According to DFT-r2SCAN, Cr5B4 [Immm] has a total magnetic moment per atom of 0.04 μ_B/atom.

At the DFT (LDA) level, Nb₂MoSi₂ [P4/mbm, #127] (compare: mixture) shows a DFT-LDA bandgap Eg of 0.00 eV.

At the the learned potential PET-MAD, at its own relaxed structure and not DFT's level, Cu₂TaO₄ [P2, #3] shows an equilibrium volume predicted by a machine-learned interatomic potential of 13.29 Å3/atom, an E_f (MLIP energies, MLIP-relaxed geometries) of -1.697 eV/atom and a formation energy with respect to competing phases, with relaxations and energies from the same ML interatomic potential of 161 meV/atom.

According to DFT-r2SCAN, ZnSc₂S₄ [Fd3̄m, #227] has a ρ of 3.26 g cm⁻³, a decomposition energy ΔEd (compound minus competing phases) of 3 meV/atom and an E_coh of 4.90 eV/atom.

At the DFT-r2SCAN level, La2Co2GeSi [P4mm] shows an E_f of -0.61 eV/atom.

According to r2SCAN+DMFT at 600 K with a fixed double counting, paramagnetic, Ni₂MnTe₆ [P3̄1m, #162] (double counting: fixed, bands: r2scan, kelvin: 600) has a paramagnetic DMFT band gap of 0.0 eV, a DMFT local moment m_loc on long timescales of 3.02 μ_B and a DMFT instantaneous local magnetic moment of 3.28 μ_B.

According to a photovoltaic cell's simulation (drift-diffusion, with HSE06's gap and AMSET on r2SCAN's bands), AgBe2InTe4 [I-4] (light: sun, lifetime: 1, gap: HSE06, bands: semilocal) has a photovoltaic efficiency η in sunlight of 16.2 %, an open-circuit photovoltage under sunlight of 0.72 V, a short-circuit current per unit incident power under solar illumination of 293 mA/W and a solar cell fill factor in sunlight of 77 %.

According to DFT-r2SCAN, TlCu₃Ti₂S₅ [P6̄m2, #187] has a volume of 18.1 Å3/atom.

At the r2SCAN+rVV10 level, Zn₃SnSe₅ [P4̄2₁m, #113] shows a total magnetic moment per atom of 0.00 μ_B/atom.

At the r2SCAN+U level, Cu₃NiO₅ [P1̄, #2] shows an E_f of -0.77 eV/atom.

According to r2SCAN+rVV10, Bi2IrTe5 [P-3m1] has a total magnetic moment per atom of 0.00 μ_B/atom.

Experiment gives TiMn2 (P63/mmc) a formation enthalpy of -86.75 kJ/mol (298 K, drop calorimetry). According to DFT-r2SCAN, TiMn₂ [I4/mmm, #139] has an E_f of -0.08 eV/atom.